First-principles data

InGa2SbAs2 (P3m1) by PET-OMAD-S (machine-learned potential) => mean atomic volume 26.5 A^3/atom
monoclinic Nb3Co3SnGeSi2 (Pm), uniaxial [100] strain of -1% by PBEsol => mean atomic volume 15.2 A^3/atom
orthorhombic LiSbO2 (Pmma), (001) plane strained biaxially by +3% by PBE => mean atomic volume 14.7 A^3/atom
cubic MnFe (Pm-3m), uniaxial [111] strain of +3% by PBEsol => mean atomic volume 10.8 A^3/atom
D019 Ti3Ga (P63/mmc) by PBEsol => mean atomic volume 15.8 A^3/atom; vs measured: volume 16.54 Å³/atom (diffraction)
IrNiSi4 (C2/m) by PBE => mean atomic volume 14.5 A^3/atom
InAl2As3 (P3m1) by PBEsol => mean atomic volume 24.6 A^3/atom
rhombohedral Mg3ZnO4 (R-3m) by AM05 => mean atomic volume 9.6 A^3/atom
rhombohedral Nb5CN4 (R-3m), 3 GPa by PBEsol => mean atomic volume 10.5 A^3/atom
orthorhombic CrVO4 (Cmmm), uniaxial [001] strain of -1% by SevenNet-l3i5 (machine-learned potential) => mean atomic volume 10.2 A^3/atom; vs measured: unstrained CrVO4 (Cmcm): volume 11.38 Å³/atom (diffraction)
monoclinic ZrTiSiGe (Pm), uniaxial [010] strain of -1.6% by PBEsol => mean atomic volume 16.4 A^3/atom
trigonal Al4TeSeS2 (P3m1) by LDA => mean atomic volume 23.7 A^3/atom
monoclinic PtNi3GeSi3 (Pm), (001) plane strained biaxially by +2.4% by MACE-MPA-0 (machine-learned potential) => mean atomic volume 13.6 A^3/atom
rock-salt AgCl (Fm-3m) by PET-OMAD-S (machine-learned potential) => mean atomic volume 20.2 A^3/atom; vs measured: volume 21.33 Å³/atom (diffraction)
zinc-blende GaSb by optB88-vdW => mean atomic volume 30.5 A^3/atom
rhombohedral Ti8C5 (R-3m), 4 GPa by GFN1-xTB (tight binding) => mean atomic volume 11.6 A^3/atom
rhombohedral TaNbCo4 (R-3m) by PET-OMat-S (machine-learned potential) => mean atomic volume 12.6 A^3/atom
hexagonal MoAg (P-6m2) by PW91 => mean atomic volume 16.6 A^3/atom
rhombohedral InBPSb (R3m) by PBEsol => mean atomic volume 21.5 A^3/atom
orthorhombic TiVW2N2 (C2221), (001) plane strained biaxially by -3% by r2SCAN => mean atomic volume 11.1 A^3/atom
B2 NiAl, 2 GPa by PET-OMat-S (machine-learned potential) => mean atomic volume 11.9 A^3/atom; vs measured: NiAl (Pm-3m) at ambient pressure: volume 11.96 Å³/atom (diffraction)
L12 Pd3Sn (Pm-3m) by PBEsol => mean atomic volume 15.7 A^3/atom; vs measured: volume 15.71 Å³/atom (diffraction)
orthorhombic TiWGe2 (Pmm2) by PET-OMat-S (machine-learned potential) => mean atomic volume 15.9 A^3/atom
rhombohedral AgNiAsCl (R3m), 20 GPa by PET-OMAD-S (machine-learned potential) => mean atomic volume 14.4 A^3/atom